Simulation summary

- Bi3ScSe6 [P21/m]: DFT-HSE06 calculated bandgap 1.17 eV
- Li2SnSe3 [Cc, monoclinic]: r²SCAN+rVV10 mass per unit volume 4.05 g/cm^3, formation energy with respect to competing phases -7 meV atom⁻¹, E_coh per atom 3.42 eV atom⁻¹ [observed: Li2SnSe3 (monoclinic): density = 4.078 g/cm³ (single crystal, calculated from X-ray cell)]
- Tb2TiAl9 [P4/mmm, tetragonal], (1 1 3) face: DFT-r2SCAN work function 4.10 eV
- Cs2Hg6S7 [P42nm, tetragonal]: r²SCAN+rVV10 average volume per atom 27.3 Å^3/atom [observed: volume = 27.62 Å³/atom (215 K, diffraction)]
- K2Ge2O5 [C2/c, monoclinic]: DD-r²SCANH with spin-orbit coupling DD-r²SCANH Eg(min. direct) − Eg(fundamental) 0.00 eV
- Ag2Al2Te3S [C2, monoclinic], (1 1 0) face: r²SCAN+rVV10 electron affinity (semilocal DFT) 3.71 eV, ionization potential (semilocal DFT) 5.50 eV
- Na2Ti3O7 [P21/m, monoclinic]: DD-r²SCANH DD-r²SCANH Eg(min. direct) − Eg(fundamental) 0.03 eV
- Hf3ZrC4 [Pm-3m, cubic]: DFT-r2SCAN shear modulus G 189 GPa, Young's modulus of elasticity 449 GPa
- Hf3TiO8 [I-42m, tetragonal], (0 0 1) face: RPBE E_ads(H) from RPBE 0.65 eV
- Sr7Mg16PdP16 [Cm, monoclinic]: r²SCANh (remark: the magnetic order is undecided) site magnetic moment (max.) 0.57 μB, μ_0M_s 0.00 T
- ZrGa2 [Cmmm, orthorhombic]: DFT-r2SCAN formation energy -0.62 eV atom⁻¹
- CaAs2O6 [P-31m, trigonal], (2-1-12) face: DFT-r2SCAN specific surface energy 0.98 J/m2
- Gd2MoO6 [C2/c, monoclinic], neutral V_O, O-rich conditions: r²SCAN+U defect formation energy 3.70 eV
- ScSbS3 [R-3m, rhombohedral]: r²SCAN+D4 average volume per atom 23.1 Å^3/atom
- BaSi [Cmcm, orthorhombic]: DFT-r2SCAN magnetization M 0.00 μ_B/atom
- RbUO3Br [P21/m]: DFT-HSE06 calculated min. direct gap 3.52 eV, calculated band-gap energy (incl. SOC) 3.02 eV